Calculated properties

PET-MAD-S 1.6+D3(BJ) (machine-learned potential) predicts that YSc2GaN4 (P2/m) has a volume of 11.7 Å³ per atom.
DFT-PBE gives TaGe2Sb (R3m) a volume of 21.5 Å³ per atom.
DFT-PBEsol gives full-Heusler MnCo2Ge (at 8 GPa) a volume of 10.9 Å³ per atom.
Experiment gives ZnSe (F-43m) a volume of 22.76 Å³/atom (diffraction). DFT-PBEsol predicts that zinc blende ZnSe (F-43m) has a volume of 22.3 Å³ per atom.
CHGNet 0.3.0 (machine-learned potential) gives Hg2ZnTe3 (Imm2) a volume of 34.2 Å³ per atom.
PET-OMat-S (machine-learned potential) gives TaNbP4 (Cm) (-0.75% uniaxial strain along [100]) a volume of 16.2 Å³ per atom.
MACE-MPA-0 (machine-learned potential) gives RuPd2Co3Si3 (Amm2) a volume of 12.3 Å³ per atom.
SevenNet-0 (machine-learned potential) gives BaPb3Al2Ta2O12 (I4mm) a volume of 12.7 Å³ per atom.
GFN1-xTB (tight binding) gives Ge2SiC (Pmm2) (at 5 GPa) a volume of 17.1 Å³ per atom.
DFT-PBE gives PdAuSn2 (P-3m1) (+0.75% uniaxial strain along [0001]) a volume of 22.2 Å³ per atom.
DFT-PBEsol predicts that Sr3O2Se (I4/mmm) has a volume of 22.0 Å³ per atom.
DFT-PBEsol gives HgAgBr2 (R3m) a volume of 32.8 Å³ per atom.
DFT-PBEsol gives SrCaZrMoO6 (Pmmm) a volume of 13.0 Å³ per atom.
Measurements on TiC (Fm-3m) at ambient pressure find a volume of 10.13 Å³/atom (diffraction). DFT-PBE gives rock-salt TiC (Fm-3m) (at 2.5 GPa) a volume of 10.0 Å³ per atom.
r2SCAN+D3(BJ) predicts that CuSn5O6 (P4mm) has a volume of 16.6 Å³ per atom.
DFT-PBE gives ZnSiN2 (P3m1) a volume of 10.8 Å³ per atom.
PET-OMat-S (machine-learned potential) gives Pb2HfTiO6 (R3m) (+1% biaxial strain in the (11-20) plane) a volume of 13.8 Å³ per atom.
DFT (LDA) gives YScAlN3 (P3m1) (-1.2% uniaxial strain along [1-100]) a volume of 10.9 Å³ per atom.
DFT-PBEsol predicts that HfZr2TiO8 (I-42m) (+1.5% uniaxial strain along [110]) has a volume of 10.8 Å³ per atom.
DFT-PBEsol gives Sr3HfZr2O9 (P4/mmm) a volume of 14.0 Å³ per atom.
DFT (LDA) gives Nb5P6 (P6_3/mcm) a volume of 16.2 Å³ per atom.
DFT-PBE gives Pb2SnTiO6 (P4/mmm) a volume of 13.2 Å³ per atom.
WC predicts that Si2GeSn (R3m) has a volume of 24.0 Å³ per atom.
In the lab, WO3 (P21/c) shows a volume of 13.24 Å³/atom (diffraction). DFT (r2SCAN) predicts that tungsten(VI) oxide (Pm-3m) has a volume of 13.7 Å³ per atom.